Computed values

[GGA-PBEsol] IrNiCu2 [Cm]: mass per unit volume = 13.15 g/cc, average nearest-neighbor distance = 2.485 angstrom, a-axis length = 8.456 angstrom, b = 2.594 angstrom, unit cell dimension c = 4.434 angstrom, conventional unit cell angle β = 100.9 °
[GGA-PBEsol] orthorhombic cobalt monophosphide: mass per unit volume = 6.748 g/cc, average nearest-neighbor distance = 2.180 angstrom, a-axis length = 5.005 angstrom, b = 3.232 angstrom, unit cell dimension c = 5.471 angstrom, mean distance between the cobalt site and the 6 closest atoms = 2.268 angstrom; vs expt.: density = 6.24 g/cm³ (MnP type), a = 5.08, b = 3.28, c = 5.59 Å (powder X-ray diffraction, on the paper's own axes)